First-principles data

## SrCu2GeS3Se in P1
PET-OMat-S+D3(BJ) (machine-learned potential) results
incompressibility: 45 GPa

## RhClBr2 in C2/m
MACE-MPA-0+D3(BJ) (machine-learned potential) results
incompressibility: 29 GPa

## ordered TiPtSn0.75Si0.25 in Pmm2
DFT (PBEsol) results
incompressibility: 157 GPa

## Sr-Ag-Mg compound Sr2AgMg in Amm2
DFT (PBEsol) results
incompressibility: 24 GPa

## RbScSnBr6 (rubidium scandium tin bromide) in P312
DFT (PBEsol) results
incompressibility: 12 GPa

## Ba-Pt-Ga compound BaPtGa3 in I4mm
HSE06 hybrid DFT results
incompressibility: 67 GPa

## lithium metathioborate in I-42d
SevenNet-0+D3(BJ) (machine-learned potential) results
incompressibility: 64 GPa

## Zr5TiO3 in P31m
SevenNet-0 (machine-learned potential) results
incompressibility: 201 GPa

## copper indium sulfide in Pmn2_1
DFT (PBEsol) results
incompressibility: 72 GPa
experimental value: CuInS2 (I-42d): bulk modulus = 75 GPa

## Ga2Al3P2Bi3 in R3m
DFT (PBEsol) results
incompressibility: 54 GPa

## ScPd5P (scandium palladium phosphide) in P4/mmm
DFT (PBEsol) results
incompressibility: 182 GPa

## Co-Ni-Cd compound CoNiCd2 in P4/mmm
HSE06 hybrid DFT results
incompressibility: 124 GPa

## CuScCl4 (copper scandium chloride) in I-4
PET-OMAD-S (machine-learned potential) results
incompressibility: 5 GPa

## PtAs in P-3m1
DFT (PBEsol) results
incompressibility: 135 GPa

## LaGe2NbO8 in I-4m2
DFT (PBEsol) results
incompressibility: 173 GPa

## Ga4PNSb2 in Pmm2
DFT (PBEsol) results
incompressibility: 70 GPa

## CdHf3N4 (cadmium hafnium nitride) in Pm-3m
DFT (PBEsol) results
incompressibility: 253 GPa

## TaW2Ti in Imm2
DFT (PBEsol) results
incompressibility: 227 GPa

## Zr-Au-Zn compound ZrAuZn in P6_3/mmc
PET-OMat-S (machine-learned potential) results
incompressibility: 118 GPa

## La-Cd compound LaCd in Cmcm
HSE06 hybrid DFT results
incompressibility: 34 GPa

## Mg2PbSnTe4 (magnesium lead tin telluride) in P2/m
DFT (PBEsol) results
incompressibility: 48 GPa

## In4B2N4AsP in Cm
DFT (PBEsol) results
incompressibility: 131 GPa

## ordered Ti1.5Hf0.5CN in Cmmm
DFT (PBEsol) results
incompressibility: 275 GPa

## Mg4S3Te in R3m
DFT (PBEsol) results
incompressibility: 50 GPa